rock-salt HfN (space group Fm-3m, No. 225) by SevenNet-l3i5 (machine-learned potential) => bulk modulus B<sub>0</sub> 260 GPa; vs observed: bulk modulus 260 GPa
SrAgPO4 (space group Cmcm) by MACE-MPA-0+D3(BJ) (machine-learned potential) => bulk modulus B<sub>0</sub> 85 GPa
stannite Cu<sub>2</sub>ZnGeSe<sub>4</sub> by GGA-PBEsol => bulk modulus B<sub>0</sub> 70 GPa
Hf (space group P6/mmm, No. 191) by DFT-LDA => bulk modulus B<sub>0</sub> 124 GPa; vs observed: Hf (hcp (alpha), P63/mmc): bulk modulus 112.9 GPa (high-pressure XRD)
KSbO<sub>3</sub> (space group R-3, No. 148) by GGA-PBEsol => bulk modulus B<sub>0</sub> 72 GPa
TaSbO<sub>5</sub> (space group Cmcm, No. 63) by PET-OMat-S (machine-learned potential) => bulk modulus B<sub>0</sub> 102 GPa
Cu<sub>2</sub>Mn<sub>2</sub>AsP (space group P4mm, No. 99) by SevenNet-l3i5 (machine-learned potential) (remark: not the ground state) => bulk modulus B<sub>0</sub> 85 GPa
Zn<sub>2</sub>HfSiO<sub>6</sub> (space group R3, No. 146) by SevenNet-0 (machine-learned potential) => bulk modulus B<sub>0</sub> 224 GPa
Mg<sub>5</sub>S<sub>3</sub>Se<sub>2</sub> (space group R3m, No. 160) by PET-MAD-S 1.6+D3(BJ) (machine-learned potential) => bulk modulus B<sub>0</sub> 55 GPa
V<sub>6</sub>FePd (space group Pm-3, No. 200) by SevenNet-l3i5 (machine-learned potential) => bulk modulus B<sub>0</sub> 195 GPa
PbMg<sub>2</sub>Se<sub>3</sub> (space group P-3m1, No. 164) by PET-MAD-S 1.6 (machine-learned potential) => bulk modulus B<sub>0</sub> 59 GPa
Zr2Co2PSb (space group R3m) by PET-OMat-S (machine-learned potential) => bulk modulus B<sub>0</sub> 145 GPa